Calculated properties

With r2SCAN, we obtain for Cs2HgSe2 (Pbam) a ΔHf of -1.04 eV/atom.
Calculations on CsErZnTe3 (Cmcm) with rVV10 yield a ΔHf of -1.07 eV/atom.
With r2SCAN+rVV10, corrected for spin-orbit coupling, we obtain for LaPdBi (F-43m) a ΔHf of -1.07 eV/atom.
Experimentally, TiO2 (I41/amd) has a highest zone-centre phonon of 639 cm⁻¹ (anatase, powder, Raman). Calculations on anatase TiO2 (I41/amd, tetragonal) with vdW-DF-cx (remark: without LO-TO splitting) yield a highest Γ-point phonon frequency of 614 cm^-1.
In the lab, BiSBr (Pnma) shows a smallest direct gap of 2.03 eV (film, photothermal deflection spectroscopy). Calculations on demicheleite-(Br) (BiSBr) (Pnma, orthorhombic) (after r2SCAN+rVV10 structural relaxation) with evGW0 yield a theoretical minimum direct energy gap of 3.13 eV.
Calculations on orthorhombic OsB2 (Pmmn) with RPBE yield a ΔHf of -0.21 eV/atom.
Experimentally, Ba2CuTeO6 (I4/m) has a volume of 13.50 Å³/atom (diffraction). With RPBE, we obtain for Ba2CuTeO6 (C2/m, monoclinic) (remark: it relaxed far from the starting structure) a mean atomic volume of 16.0 Å³/atom.
In the lab, CoI2 (P-3m1) shows a formation enthalpy of -88.7 kJ/mol (298 K). With BEEF-vdW, with its ensemble's spread, we obtain for α-CoI2 (P-3m1) a ΔHf of -0.04 eV/atom.
With HSE06+D3, we obtain for monoclinic CuF2 (P21/c) a theoretical minimum direct energy gap of 4.86 eV.
Calculations on NaAlGe (P4/nmm, tetragonal) with rVV10 yield a ΔHf of -0.20 eV/atom.
In experiments on PbTiO3 (P4mm), the volume is 12.68 Å³/atom (298 K, diffraction). With AM05, we obtain for tetragonal PbTiO3 a mean atomic volume of 13.3 Å³/atom.
When KN3 (I4/mcm) is measured, the electronic permittivity is 2.3. Calculations on tetragonal KN3 (I4/mcm, tetragonal) with HSEsol yield a high-frequency relative permittivity of 2.49.